{"compound": "Ba3SSe2", "space_group": "P-3m1, No. 164", "system": "-1% biaxial strain in the (11-20) plane", "method": "PBEsol0", "calculated minimum direct energy gap [eV]": 3.638}
{"compound": "MgGeZnSe3", "space_group": "P3m1, No. 156", "system": "at 0.5 GPa", "method": "WC", "calculated minimum direct energy gap [eV]": 1.040}
{"compound": "HfTiMo2O10", "space_group": "P-1, No. 2", "system": "+0.8% uniaxial strain along [001]", "method": "HSE06", "calculated minimum direct energy gap [eV]": 3.881, "hole eff. mass (directional harmonic avg.) [m0]": 0.661, "E_strained − E_unstrained [meV atom⁻¹]": 0.708, "applied uniaxial stress (σ > 0 for tension) [GPa]": 1.777}
{"compound": "LuScCu2O2Se2", "space_group": "P4mm, No. 99", "system": "at 5 GPa", "method": "mBJ", "calculated minimum direct energy gap [eV]": 2.254}
{"compound": "Ag2InGaGeO6", "space_group": "C2, No. 5", "method": "DD-RSH-CAM", "calculated minimum direct energy gap [eV]": 3.403, "median optical excitation energy [eV]": 10.70}
{"compound": "C4Cl4S3", "space_group": "P-1, No. 2", "system": "-1.5% biaxial strain in the (001) plane", "method": "PBE0", "calculated minimum direct energy gap [eV]": 4.025}
{"compound": "ordered Mg0.5Cd0.5S", "space_group": "P-4m2, No. 115", "method": "DD-r2SCANH", "calculated minimum direct energy gap [eV]": 3.658}
{"compound": "BaAgSb", "space_group": "P-6m2, No. 187", "method": "HSEsol", "calculated minimum direct energy gap [eV]": 0.851}
{"compound": "CsRb3P2Cl10", "space_group": "Pmm2, No. 25", "method": "r2SCAN+D4", "calculated minimum direct energy gap [eV]": 3.349}
{"compound": "MgCd2HgS4", "space_group": "P3m1", "system": "on the lattice of MgCd2HgSe4", "method": "PBE0", "calculated minimum direct energy gap [eV]": 2.129}
{"compound": "BaZnBiH", "space_group": "P3m1, No. 156", "system": "on the lattice of SrZnBiH", "method": "HSEsol", "calculated minimum direct energy gap [eV]": 1.412}
{"compound": "Ca3V2O8", "space_group": "C2/m", "system": "-1.5% uniaxial strain along [010]", "lab value": "unstrained Ca3V2O8 (R3c): optical gap 3.55 eV (powder, UV-vis diffuse reflectance onset)", "method": "HSE06", "calculated minimum direct energy gap [eV]": 5.238}